Simulation summary

Task: estimate the DFT-PBEsol result for octalithium stannate (Li₈SnO₆) [R-3, no. 148].
Answer: mean atomic volume 9 Å³/atom
Experiment gives Li8SnO6 (R-3) a volume of 8.77 Å³/atom (diffraction).

Task: estimate the PW91 result for S₂MoO₉ [Cmmm, no. 65].
Answer: mean atomic volume 12 Å³/atom

Q: What does DFT-r2SCAN give for ordered W₀.₅Mo₀.₅N [Imm2, no. 44]?
A: The mean atomic volume is 10 Å³/atom.

Q: What does PBE+D3(BJ) give for cubic CsPbCl3 [Pm-3m]?
A: The mean atomic volume is 37 Å³/atom.
In experiments on it, the volume is 35.22 Å³/atom (diffraction).

Q: What does SevenNet-0 (machine-learned potential) give for NiIrSi₂ [Pmn2₁, no. 31] (remark: doubtful: it relaxed to a cell whose proportions differ from the given one's by over 8%)?
A: The mean atomic volume is 13 Å³/atom.

Task: estimate the MACE-MPA-0 (machine-learned potential) result for bismuth cobaltite (BiCoO₃) [R3c, no. 161].
Answer: mean atomic volume 13 Å³/atom

Task: estimate the MACE-MPA-0+D3(BJ) (machine-learned potential) result for HfSSe [P3m1, no. 156] (biaxially strained by -3.6% in the (0001) plane).
Answer: mean atomic volume 21 Å³/atom

Q: What does DFT-PBEsol give for ZrCu [Cm, no. 8]?
A: The mean atomic volume is 17 Å³/atom.

Q: What does DFT-PBEsol give for Al₂Pt₃Ti [P-3m1, no. 164]?
A: The mean atomic volume is 15 Å³/atom.

Task: estimate the MACE-MPA-0+D3(BJ) (machine-learned potential) result for Ti₂ZrHfO₈ [Pmm2, no. 25].
Answer: mean atomic volume 13 Å³/atom

Task: estimate the PET-MAD-S 1.6 (machine-learned potential) result for Cd3ZnSe4 [P3m1] (+4.5% uniaxial strain along [11-20]).
Answer: mean atomic volume 28 Å³/atom

Q: What does DFT (LDA) give for SnSi3 [R3m]?
A: The mean atomic volume is 23 Å³/atom.

Q: What does PBE+U give for V₂FeO₃F₆ [C2, no. 5]?
A: The mean atomic volume is 13 Å³/atom.

Q: What does PET-OMAD-S (machine-learned potential) give for SnSi₂Ge₃ [P3m1, no. 156] (biaxially strained by +3% in the (0001) plane)?
A: The mean atomic volume is 25 Å³/atom.

Q: What does r2SCAN+D3(BJ) give for Mo2SSe2Te [P3m1] (P3m1 order with 27% unlike pairs)?
A: The mean atomic volume is 21 Å³/atom.

Task: estimate the GFN1-xTB (tight binding) result for WSSe [P-3m1].
Answer: mean atomic volume 18 Å³/atom